1. K2NbWO6 in Fm-3m: DFT (PBE) cell volume per atom 12.7 Å3/atom
2. Nb2Pd3Be12Ga2 in R-3m: r2SCAN meta-GGA cell volume per atom 11.2 Å3/atom
3. NaLiCl2 in P4/nmm: r2SCAN0 cell volume per atom 21.9 Å3/atom
4. Cs3(N3)Te in Cm: r2SCAN meta-GGA cell volume per atom 39.5 Å3/atom
5. Mn2Fe3VO8 in C2/m: r2SCAN+U cell volume per atom 11.0 Å3/atom
6. BaCuScTe2S in Cmcm: r2SCAN meta-GGA cell volume per atom 26.4 Å3/atom
7. LaTaO4 in Cmc21: HSE06 hybrid DFT cell volume per atom 13.7 Å3/atom; vs expt.: volume = 13.63 Å³/atom (diffraction)
8. LaPt3 in P63/mmc: r2SCAN meta-GGA cell volume per atom 19.1 Å3/atom; vs expt.: LaPt3 (Pm-3m): volume = 16.91 Å³/atom (diffraction)